Simulation summary

In the lab, SiC (phase not stated) shows a mean surface energy of 2.8 J/m² (ceramic).
Q: What does r2SCAN+rVV10 give for the (111) facet of 3C-silicon carbide in F-43m, cubic (remark: may be polar)?
A: The surface energy is 4.5 J m⁻².

Q: What does r²SCAN give for GeRuO3 in Cmc21?
A: The formation enthalpy is -1.4 eV atom⁻¹.

Experiment gives NaSbO3 (R-3) a volume of 12.92 Å³/atom (diffraction).
Task: estimate the r²SCAN result for sodium antimonate in Ima2, orthorhombic.
Answer: atomic volume 17 Å³/atom

Task: estimate the r²SCAN result for Ru2SrTe5 in I4/mcm, tetragonal.
Answer: net spin moment 0.0 μB/atom

Q: What does r²SCAN give for the (103) facet of Rh5Co2Fe13 in I4/mmm, tetragonal?
A: The surface energy is 2.6 J m⁻².

Task: estimate the r²SCAN result for ordered In0.25Al0.75P in P-43m, cubic.
Answer: density 3.05 g cm⁻³, energy above the lowest-energy combination of other phases 12 meV atom⁻¹ and E_coh per atom 3.98 eV atom⁻¹

Q: What does r²SCAN give for LaGaTcO5 in Pbam?
A: The bulk elastic modulus is 176 GPa.

Task: estimate the r²SCAN result for Mn3Ta2Ge in P63/mmc, hexagonal.
Answer: atomic volume 14 Å³/atom

Task: estimate the r²SCAN result for BeNi3Fe5Ti3Sc12 in R3m, rhombohedral.
Answer: bulk elastic modulus 86 GPa

Task: estimate the r2SCAN+rVV10 result for V2SiSe5 in Cm, monoclinic (remark: the magnetic order is undecided).
Answer: net spin moment 0.4 μB/atom

In the lab, Cu2GeO4 (spinel, I41/amd) shows a Curie-Weiss temperature of -89 K.
Q: What does HSE06 fit to orders give for Cu2GeO4 in I41/a (transition: Néel)?
A: The Curie-Weiss temperature from HSE06 energy mapping is -101 K.

Task: estimate the r2SCAN+rVV10 result for magnesium cyanamide in I-42d, tetragonal (remark: without LO-TO splitting).
Answer: highest optical phonon frequency at Γ 2123 cm-1